First-principles data

* Ag₈GeS₆ (Pna2₁): vdW-DF-cx (remark: it relaxed far from the starting structure) calculated least direct gap 0.53 eV; vs measured: band gap 1.39 eV (single crystal, photocurrent quantum yield spectra)
* chalcopyrite CuGaSe₂ (I4̄2d): revPBE+D3 calculated least direct gap 0.30 eV; vs measured: band gap 1.7 eV (experimental value quoted from Samanta)
* stannite Cu₂CdSnSe₄: HSEsol calculated least direct gap 0.65 eV; vs measured: band gap 0.94 eV (stannite, 300 K, direct, average or recommended value)
* demicheleite-(I) (BiSI) (Pnma): HSEsol calculated least direct gap 2.47 eV; vs measured: smallest direct gap 1.63 eV (room-temperature photoluminescence peak)
* Na5Al3F14 (P4/mnc): r2SCANh calculated least direct gap 8.96 eV
* chalcopyrite AgAlSe₂, on the r2SCAN structure: hybrid DFT (HSE06) calculated least direct gap 2.31 eV; vs measured: band gap 2.55 eV
* YCl₃ (C2/m): DFT-PBE calculated least direct gap 5.06 eV
* CrF₃ (R3̄c): r2SCAN0 calculated least direct gap 7.01 eV
* SrCd₂Sb₂ (P3̄m1): r2SCAN+D3 calculated least direct gap 0.44 eV
* CuAlTe₂ (I4̄2d): rev-vdW-DF2 calculated least direct gap 1.04 eV; vs measured: band gap 2.06 eV
* BaZnP₂O₇ (P1̄): B3LYP calculated least direct gap 6.56 eV
* CsH2PO4 (P21/m): vdW-DF3-opt2 calculated least direct gap 5.34 eV
* Pb7O4(BO3)Br3 (C2/c): HSEsol calculated least direct gap 2.73 eV
* K₂O₂ (Cmce): r2SCAN0 calculated least direct gap 5.18 eV
* KPb2Cl5 (P21/c): DFT-PBE (remark: it relaxed far from the starting structure) calculated least direct gap 3.78 eV; vs measured: band gap 4.79 eV (monoclinic)
* CsCl-type TlBr (Pm-3m), on the r2SCAN+rVV10 structure: LC-ωPBE calculated least direct gap 6.65 eV; vs measured: smallest direct gap 3.02 eV (CsCl structure, 4.2 K, X6+ to X6-)